Calculated properties

monoclinic SnTaSi2CGe3 in No. 8 / PBEsol (remark: without LO-TO splitting) / top zone-centre optical mode: 785 cm^-1
rhombohedral AlCrCl6 in No. 148 / r2SCAN (remark: without LO-TO splitting) / top zone-centre optical mode: 338 cm^-1
trigonal AgScS2 in No. 156 / r2SCAN (remark: without LO-TO splitting) / top zone-centre optical mode: 357 cm^-1
tetragonal Cu2Ti2Si2AsP in No. 99 / PET-OMat-S (machine-learned potential) (remark: without LO-TO splitting) / top zone-centre optical mode: 338 cm^-1
trigonal Sr3SSe2 in No. 164 / PET-MAD-S 1.6 (machine-learned potential) (remark: without LO-TO splitting) / top zone-centre optical mode: 244 cm^-1
monoclinic MnPtTe4 in No. 10 / r2SCAN+rVV10 (remark: not the ground state; without LO-TO splitting) / top zone-centre optical mode: 213 cm^-1
Sc3In3GaN7 in R3m, +1% biaxial strain in the (0001) plane / r2SCAN (remark: without LO-TO splitting) / top zone-centre optical mode: 644 cm^-1
tetragonal AlGaCu2Se4 in No. 121 / vdW-DF-cx (remark: without LO-TO splitting) / top zone-centre optical mode: 362 cm^-1
RhNiCd2 in P4/mmm / PBEsol (remark: without LO-TO splitting) / top zone-centre optical mode: 230 cm^-1
tetragonal InLuY2O in No. 123, 15 GPa / PBEsol (remark: without LO-TO splitting) / top zone-centre optical mode: 527 cm^-1
rhombohedral CrBaF6 in No. 166, biaxial ε_∥ = +0.5%, (0001) plane / PBEsol (remark: without LO-TO splitting) / top zone-centre optical mode: 601 cm^-1
tetragonal In2GeTe in No. 122, biaxial ε_∥ = -0.8%, (001) plane / r2SCAN (remark: without LO-TO splitting) / top zone-centre optical mode: 246 cm^-1
monoclinic TaLuS4 in No. 15, under uniaxial strain of +1.5% in the [001] direction, other dimensions fixed / HSE06 (remark: without LO-TO splitting) / top zone-centre optical mode: 438 cm^-1
Si5CGe4 in I-4m2, +3.6% shear strain between [110] and [001] / PET-OMAD-S (machine-learned potential) (remark: without LO-TO splitting) / top zone-centre optical mode: 546 cm^-1
orthorhombic Sb2Se3 in No. 62 / LDA (remark: without LO-TO splitting) / top zone-centre optical mode: 215 cm^-1 [lab value: highest zone-centre phonon = 213 cm⁻¹ (at 300 K, by Raman spectroscopy, on a single crystal)]
monoclinic Ga2CuAgTe3S in No. 8 / PBEsol (remark: without LO-TO splitting) / top zone-centre optical mode: 308 cm^-1
tetragonal AlTiRu in No. 107 / PBEsol (remark: without LO-TO splitting) / top zone-centre optical mode: 387 cm^-1
monoclinic Tl2NaKI4 in No. 10, ε_[100] = +1.5%, uniaxial / r2SCAN (remark: without LO-TO splitting) / top zone-centre optical mode: 126 cm^-1
orthorhombic VSi2 in No. 70, biaxial ε_∥ = -1.5%, (100) plane / PBEsol (remark: without LO-TO splitting) / top zone-centre optical mode: 501 cm^-1
orthorhombic CuIr4Ta3 in No. 47 / HSE06 (remark: without LO-TO splitting) / top zone-centre optical mode: 199 cm^-1
tetragonal In4P2AsSb in No. 115 / PBEsol (remark: without LO-TO splitting) / top zone-centre optical mode: 302 cm^-1
Ti2Cr in Cmcm / PET-OMAD-S (machine-learned potential) (remark: without LO-TO splitting) / top zone-centre optical mode: 270 cm^-1
WTlOBr4 in C2/m / rVV10 (remark: without LO-TO splitting) / top zone-centre optical mode: 474 cm^-1
E-phase NiTiSi / PET-OMAD-S (machine-learned potential) (remark: without LO-TO splitting) / top zone-centre optical mode: 426 cm^-1
tetragonal KIF in No. 139 / HSE06 (remark: without LO-TO splitting) / top zone-centre optical mode: 275 cm^-1
cubic RhAu3 in No. 221 / HSE06 (remark: without LO-TO splitting) / top zone-centre optical mode: 176 cm^-1
rhombohedral TlCs3F4 in No. 160, biaxial ε_∥ = +1%, (0001) plane / r2SCAN (remark: without LO-TO splitting) / top zone-centre optical mode: 215 cm^-1
cubic PdSi2 in No. 225 / PBEsol (remark: without LO-TO splitting) / top zone-centre optical mode: 271 cm^-1
orthorhombic Sn2Ag2CaBa in No. 44 / PBEsol (remark: without LO-TO splitting) / top zone-centre optical mode: 161 cm^-1
orthorhombic Pd2CaAsP3 in No. 44, biaxial ε_∥ = +1.2%, (001) plane / BEEF-vdW (remark: without LO-TO splitting) / top zone-centre optical mode: 467 cm^-1
stannite-type SnZnCu2Se4, biaxial ε_∥ = +2%, (110) plane / PBEsol (remark: without LO-TO splitting) / top zone-centre optical mode: 217 cm^-1 [lab value: unstrained SnZnCu2Se4 (I-4): highest zone-centre phonon = 236 cm⁻¹ (powder, Raman)]
trigonal Pb2Cd2STe3 in No. 156, in the Cd2Hg2STe3 lattice / PBEsol (remark: without LO-TO splitting) / top zone-centre optical mode: 299 cm^-1